DFT results

When ZrNbCu$_2$ (Pmma, No. 51) is calculated with PET-OMat-S (machine-learned potential), the cell volume per atom is 16.4 Å3/atom. When Tl$_2$Cr$_3$TaO$_8$ (R$\bar{3}$m, No. 166) is calculated with PBE+U, the unit cell dimension a is 6.649 Å and the c-axis lattice parameter is 15.39 Å. When MgCdHg3S5 (Imm2) is calculated with PET-OMat-S (machine-learned potential), the Voigt–Reuss–Hill shear modulus is 17.14 GPa, the Young's modulus E in the Hill approximation is 46.25 GPa, the Poisson's ratio (Voigt–Reuss–Hill average) is 0.349, the polycrystalline P-wave velocity is 3.590 km/s, the aggregate shear-wave velocity V$_S$ is 1.727 km/s and the Debye temperature from elastic constants is 195.2 K. When MoAg (Cmmm, No. 65) (-1% equibiaxial strain in (100)) is calculated with GGA-PBE (remark: doubtful), the unit cell dimension a is 3.525 Å, the b is 3.998 Å, the c-axis lattice parameter is 4.652 Å, the longest center-to-vertex distance in the Ag coordination polyhedron is 3.067 Å and the strain along the (100) plane normal is 1.731 %. We ran GGA-PBEsol on InGa2P3 (I-4m2) and found that its theoretical minimum direct band gap is 1.141 eV. We ran LDA on Cd4Te3Se (P-43m) (+3% biaxial strain in the (111) plane) and found that its strain energy is 13.38 meV per atom and its direction-averaged in-plane stress σ$_{ip}$ (positive for tension) is 2.295 GPa. We ran PET-MAD-S 1.6 (machine-learned potential) on Zn$_2$Cd$_2$HgSe$_5$ (P3m1, No. 156) and found that its stiffness matrix element C44 is 15.53 GPa. We ran GGA-PBE on Na$_2$Br$_3$ (R$\bar{3}$c, No. 167) and found that its formation enthalpy is -1.17 eV/atom. When alpha-ZrNBr (fixed ZrNI cell) is calculated with vdW-DF2, the m$_e$* is 0.50 m₀. When CdV$_2$SnO$_6$ (R3, No. 146) is calculated with PET-OMat-S (machine-learned potential), the lowest Γ-point phonon frequency excluding acoustic modes (imaginary reported as negative) is -237.7 cm^-1. We ran LDA on In$_6$AsPO$_8$ (P23, No. 195) (remark: doubtful) and found that its m$_e$* is 0.18 m₀. In experiments on CrNbO4 (alloy, P42/mnm), the shear modulus is 100 GPa and the Young's modulus is 253 GPa. We ran PET-OMat-S+D3(BJ) (machine-learned potential) on CrNbO4 (Cmcm) (remark: not the ground state) and found that its Voigt–Reuss–Hill shear modulus is 56.33 GPa, its Young's modulus E in the Hill approximation is 139.4 GPa, its Poisson's ratio (Voigt–Reuss–Hill average) is 0.237, its polycrystalline P-wave velocity is 6.036 km/s, its aggregate shear-wave velocity V$_S$ is 3.543 km/s and its Debye temperature from elastic constants is 498.8 K. We ran r²SCAN on Al$_3$As$_2$Sb (P3m1, No. 156) and found that its reciprocal of the direction-averaged inverse hole effective mass is 0.299 m₀. When Ga$_6$P$_3$As$_2$Sb (Cm, No. 8) (+2% biaxial (010) strain at constant perpendicular cell length) is calculated with MACE-MPA-0+D3(BJ) (machine-learned potential), the strain energy is 9.347 meV per atom and the direction-averaged in-plane stress σ$_{ip}$ (positive for tension) is 3.195 GPa. In experiments on BN (hexagonal, AA' stacking, P63/mmc), the highest zone-centre phonon is 1366 cm⁻¹ (Raman spectroscopy). We ran vdW-DF-C09 on BN (P$\bar{6}$m2, No. 187) (remark: without LO-TO splitting) and found that its highest-frequency Γ mode without LO–TO splitting is 1400 cm^-1. When MgZnGeO$_4$ (I2$_1$2$_1$2$_1$, No. 24) is calculated with MACE-MPA-0 (machine-learned potential), the Voigt–Reuss–Hill shear modulus is 37.40 GPa, the Young's modulus E in the Hill approximation is 100.2 GPa, the Poisson's ratio (Voigt–Reuss–Hill average) is 0.340, the polycrystalline P-wave velocity is 6.024 km/s, the aggregate shear-wave velocity V$_S$ is 2.966 km/s and the Debye temperature from elastic constants is 425.8 K.